Calculated properties

## YFe$_{2}$Co$_{2}$ (I4/mmm)
DFT-r2SCAN results
ħω_p (intraband, unscreened): 4.25 eV
minimum Drude plasma frequency over polarization directions: 4.14 eV
lowest bulk plasmon energy: 12.90 eV
solar absorptivity of the opaque material: 42 %
light transmittance τ$_{v}$ of a 10 nm layer: 20 %
spectral extent of optical hyperbolicity: 0.00 eV

## Sc$_{5}$Au$_{4}$Ga (P4/mmm)
DFT-r2SCAN results
ħω_p (intraband, unscreened): 4.58 eV
minimum Drude plasma frequency over polarization directions: 3.76 eV
lowest bulk plasmon energy: 12.21 eV
Q$_{LSP}$ (−ε′/ε″) at 633 nm: 0.20
solar absorptivity of the opaque material: 44 %
light transmittance τ$_{v}$ of a 10 nm layer: 42 %

## HfTiN (Cmmm)
DFT-r2SCAN results
ħω_p (intraband, unscreened): 3.81 eV
minimum Drude plasma frequency over polarization directions: 2.90 eV
lowest bulk plasmon energy: 14.92 eV
solar absorptivity of the opaque material: 48 %
light transmittance τ$_{v}$ of a 10 nm layer: 28 %
spectral extent of optical hyperbolicity: 0.00 eV

## Ba$_{3}$Ag$_{2}$Zn (P4/mmm)
DFT-r2SCAN results
ħω_p (intraband, unscreened): 3.75 eV
minimum Drude plasma frequency over polarization directions: 3.59 eV
lowest bulk plasmon energy: 8.33 eV
solar absorptivity of the opaque material: 45 %
light transmittance τ$_{v}$ of a 10 nm layer: 43 %
spectral extent of optical hyperbolicity: 0.00 eV

## La$_{3}$Mg$_{3}$IrPd$_{2}$ (P-62m)
DFT-r2SCAN results
ħω_p (intraband, unscreened): 2.98 eV
minimum Drude plasma frequency over polarization directions: 2.70 eV
lowest bulk plasmon energy: 7.96 eV
Q$_{LSP}$ (−ε′/ε″) at 633 nm: 0.57
solar absorptivity of the opaque material: 40 %
light transmittance τ$_{v}$ of a 10 nm layer: 40 %

## Mg3In3Ga2 (C2/m)
DFT-r2SCAN results
ħω_p (intraband, unscreened): 7.58 eV
minimum Drude plasma frequency over polarization directions: 7.04 eV
lowest bulk plasmon energy: 12.00 eV
Q$_{LSP}$ (−ε′/ε″) at 633 nm: 2.1
solar absorptivity of the opaque material: 12 %
light transmittance τ$_{v}$ of a 10 nm layer: 14 %

## CaLaPdZn (Amm2)
DFT-r2SCAN results
ħω_p (intraband, unscreened): 3.27 eV
lowest bulk plasmon energy: 11.01 eV
Q$_{LSP}$ (−ε′/ε″) at 633 nm: 0.50
solar absorptivity of the opaque material: 36 %
light transmittance τ$_{v}$ of a 10 nm layer: 37 %
spectral extent of optical hyperbolicity: 0.00 eV

## Sc$_{8}$SnS$_{4}$ (I4/m)
DFT-r2SCAN results
ħω_p (intraband, unscreened): 1.95 eV
minimum Drude plasma frequency over polarization directions: 1.52 eV
lowest bulk plasmon energy: 16.84 eV
Q$_{LSP}$ (−ε′/ε″) at 633 nm: 0.03
solar absorptivity of the opaque material: 48 %
light transmittance τ$_{v}$ of a 10 nm layer: 37 %

## Ta$_{4}$GeC$_{2}$N (P-6m2)
DFT-r2SCAN results
ħω_p (intraband, unscreened): 5.20 eV
minimum Drude plasma frequency over polarization directions: 3.81 eV
lowest bulk plasmon energy: 22.93 eV
solar absorptivity of the opaque material: 40 %
light transmittance τ$_{v}$ of a 10 nm layer: 21 %
spectral extent of optical hyperbolicity: 0.00 eV

## Ni$_{2}$RhSi$_{2}$ (C2/m)
DFT-r2SCAN results
ħω_p (intraband, unscreened): 3.11 eV
minimum Drude plasma frequency over polarization directions: 2.06 eV
lowest bulk plasmon energy: 21.57 eV
solar absorptivity of the opaque material: 48 %
light transmittance τ$_{v}$ of a 10 nm layer: 26 %
spectral extent of optical hyperbolicity: 0.00 eV

## Li$_{2}$In$_{5}$ (P4/mbm)
DFT-r2SCAN results
ħω_p (intraband, unscreened): 6.77 eV
minimum Drude plasma frequency over polarization directions: 6.46 eV
lowest bulk plasmon energy: 11.32 eV
Q$_{LSP}$ (−ε′/ε″) at 633 nm: 2.2
solar absorptivity of the opaque material: 12 %
light transmittance τ$_{v}$ of a 10 nm layer: 20 %

## BaAuZnGe2 (I-4m2)
DFT-r2SCAN results
ħω_p (intraband, unscreened): 4.71 eV
minimum Drude plasma frequency over polarization directions: 4.41 eV
lowest bulk plasmon energy: 12.40 eV
solar absorptivity of the opaque material: 47 %
light transmittance τ$_{v}$ of a 10 nm layer: 25 %
spectral extent of optical hyperbolicity: 0.00 eV

## Sr2Cu3InGe4 (P-4m2)
DFT-r2SCAN results
ħω_p (intraband, unscreened): 4.32 eV
minimum Drude plasma frequency over polarization directions: 2.75 eV
lowest bulk plasmon energy: 13.46 eV
solar absorptivity of the opaque material: 45 %
light transmittance τ$_{v}$ of a 10 nm layer: 30 %
spectral extent of optical hyperbolicity: 0.00 eV

## ordered ZnIn$_{0.5}$Ga$_{4.5}$ (I4$_{1}$/amd)
DFT-r2SCAN results
ħω_p (intraband, unscreened): 5.71 eV
minimum Drude plasma frequency over polarization directions: 5.50 eV
lowest bulk plasmon energy: 13.19 eV
Q$_{LSP}$ (−ε′/ε″) at 633 nm: 1.5
solar absorptivity of the opaque material: 14 %
light transmittance τ$_{v}$ of a 10 nm layer: 9 %

## Mg$_{7}$Ag$_{2}$Zn$_{2}$ (Imm2)
DFT-r2SCAN results
ħω_p (intraband, unscreened): 6.32 eV
minimum Drude plasma frequency over polarization directions: 6.22 eV
lowest bulk plasmon energy: 10.23 eV
Q$_{LSP}$ (−ε′/ε″) at 633 nm: 1.7
solar absorptivity of the opaque material: 15 %
light transmittance τ$_{v}$ of a 10 nm layer: 22 %

## ScNbGe (P4/nmm)
DFT-r2SCAN results
ħω_p (intraband, unscreened): 3.75 eV
minimum Drude plasma frequency over polarization directions: 2.66 eV
lowest bulk plasmon energy: 17.38 eV
solar absorptivity of the opaque material: 47 %
light transmittance τ$_{v}$ of a 10 nm layer: 22 %
spectral extent of optical hyperbolicity: 0.00 eV

## hcp indium metal
DFT-r2SCAN results
ħω_p (intraband, unscreened): 10.39 eV
minimum Drude plasma frequency over polarization directions: 10.21 eV
lowest bulk plasmon energy: 11.03 eV
Q$_{LSP}$ (−ε′/ε″) at 633 nm: 3.9
solar absorptivity of the opaque material: 8 %
light transmittance τ$_{v}$ of a 10 nm layer: 15 %
observed: In (I4/mmm): plasma energy = 10.9 eV (unrestricted Drude plus two-Lorentz fit)

## TmAlSi (Cmcm)
DFT-r2SCAN results
ħω_p (intraband, unscreened): 4.46 eV
minimum Drude plasma frequency over polarization directions: 3.30 eV
lowest bulk plasmon energy: 15.97 eV
solar absorptivity of the opaque material: 45 %
light transmittance τ$_{v}$ of a 10 nm layer: 21 %
spectral extent of optical hyperbolicity: 0.00 eV

## YZr$_{2}$Zn$_{6}$ (P6/mmm)
DFT-r2SCAN results
ħω_p (intraband, unscreened): 4.04 eV
minimum Drude plasma frequency over polarization directions: 3.57 eV
lowest bulk plasmon energy: 14.67 eV
Q$_{LSP}$ (−ε′/ε″) at 633 nm: 0.28
solar absorptivity of the opaque material: 46 %
light transmittance τ$_{v}$ of a 10 nm layer: 37 %

## Th$_{4}$Si$_{3}$S (I4/mmm)
DFT-r2SCAN results
ħω_p (intraband, unscreened): 3.37 eV
minimum Drude plasma frequency over polarization directions: 2.88 eV
lowest bulk plasmon energy: 14.23 eV
solar absorptivity of the opaque material: 54 %
light transmittance τ$_{v}$ of a 10 nm layer: 31 %
spectral extent of optical hyperbolicity: 0.00 eV

## NiHf$_{2}$N$_{2}$ (I4/mmm)
DFT-r2SCAN results
ħω_p (intraband, unscreened): 4.98 eV
minimum Drude plasma frequency over polarization directions: 3.76 eV
lowest bulk plasmon energy: 18.69 eV
solar absorptivity of the opaque material: 50 %
light transmittance τ$_{v}$ of a 10 nm layer: 47 %
spectral extent of optical hyperbolicity: 0.00 eV

## β-V$_{4}$As$_{3}$
DFT-r2SCAN results
ħω_p (intraband, unscreened): 1.40 eV
minimum Drude plasma frequency over polarization directions: 1.10 eV
lowest bulk plasmon energy: 21.05 eV
solar absorptivity of the opaque material: 50 %
light transmittance τ$_{v}$ of a 10 nm layer: 27 %
spectral extent of optical hyperbolicity: 0.00 eV

## Mg$_{2}$Au$_{4}$Zn (C2/m)
DFT-r2SCAN results
ħω_p (intraband, unscreened): 6.95 eV
minimum Drude plasma frequency over polarization directions: 6.11 eV
Q$_{LSP}$ (−ε′/ε″) at 633 nm: 1.5
solar absorptivity of the opaque material: 21 %
light transmittance τ$_{v}$ of a 10 nm layer: 30 %
spectral extent of optical hyperbolicity: 0.00 eV

## MoRuRhPt (Pmmm)
DFT-r2SCAN results
ħω_p (intraband, unscreened): 6.11 eV
minimum Drude plasma frequency over polarization directions: 6.04 eV
lowest bulk plasmon energy: 9.52 eV
Q$_{LSP}$ (−ε′/ε″) at 633 nm: 0.15
solar absorptivity of the opaque material: 28 %
light transmittance τ$_{v}$ of a 10 nm layer: 8 %

## Y$_{6}$NiRh$_{5}$ (Cmmm)
DFT-r2SCAN results
ħω_p (intraband, unscreened): 3.86 eV
minimum Drude plasma frequency over polarization directions: 3.63 eV
lowest bulk plasmon energy: 11.37 eV
Q$_{LSP}$ (−ε′/ε″) at 633 nm: 0.52
solar absorptivity of the opaque material: 40 %
light transmittance τ$_{v}$ of a 10 nm layer: 46 %

## ordered Hf$_{0.5}$Zr$_{0.5}$Bi$_{2}$ (P2/m)
r²SCAN+rVV10 results
ħω_p (intraband, unscreened): 5.25 eV
minimum Drude plasma frequency over polarization directions: 1.59 eV
lowest bulk plasmon energy: 15.63 eV
Q$_{LSP}$ (−ε′/ε″) at 633 nm: 0.13
solar absorptivity of the opaque material: 43 %
light transmittance τ$_{v}$ of a 10 nm layer: 19 %

## Sc$_{6}$InBi (P4/mmm)
DFT-r2SCAN results
ħω_p (intraband, unscreened): 2.57 eV
minimum Drude plasma frequency over polarization directions: 2.44 eV
lowest bulk plasmon energy: 13.57 eV
solar absorptivity of the opaque material: 50 %
light transmittance τ$_{v}$ of a 10 nm layer: 35 %
spectral extent of optical hyperbolicity: 0.00 eV

## ScTi3Rh4 (P4/mmm)
DFT-r2SCAN results
ħω_p (intraband, unscreened): 4.99 eV
minimum Drude plasma frequency over polarization directions: 4.31 eV
lowest bulk plasmon energy: 11.59 eV
solar absorptivity of the opaque material: 43 %
light transmittance τ$_{v}$ of a 10 nm layer: 30 %
spectral extent of optical hyperbolicity: 0.00 eV

## Sr$_{2}$IrIn$_{8}$ (P4/mmm)
DFT-r2SCAN results
ħω_p (intraband, unscreened): 4.52 eV
minimum Drude plasma frequency over polarization directions: 3.40 eV
lowest bulk plasmon energy: 11.53 eV
Q$_{LSP}$ (−ε′/ε″) at 633 nm: 0.80
solar absorptivity of the opaque material: 28 %
light transmittance τ$_{v}$ of a 10 nm layer: 22 %

## Ca2Ga7Al (P-4m2)
DFT-r2SCAN results
ħω_p (intraband, unscreened): 4.75 eV
minimum Drude plasma frequency over polarization directions: 2.62 eV
lowest bulk plasmon energy: 13.44 eV
solar absorptivity of the opaque material: 39 %
light transmittance τ$_{v}$ of a 10 nm layer: 13 %
spectral extent of optical hyperbolicity: 0.25 eV

## La$_{4}$BBrCl$_{4}$ (C2/m)
r²SCAN+rVV10 results
ħω_p (intraband, unscreened): 1.95 eV
minimum Drude plasma frequency over polarization directions: 0.74 eV
lowest bulk plasmon energy: 10.78 eV
solar absorptivity of the opaque material: 75 %
light transmittance τ$_{v}$ of a 10 nm layer: 70 %
spectral extent of optical hyperbolicity: 0.27 eV

## Ba$_{2}$Ag$_{5}$Au$_{12}$ (R-3m)
DFT-r2SCAN results
ħω_p (intraband, unscreened): 4.52 eV
minimum Drude plasma frequency over polarization directions: 3.80 eV
Q$_{LSP}$ (−ε′/ε″) at 633 nm: 1.2
solar absorptivity of the opaque material: 30 %
light transmittance τ$_{v}$ of a 10 nm layer: 45 %
spectral extent of optical hyperbolicity: 0.00 eV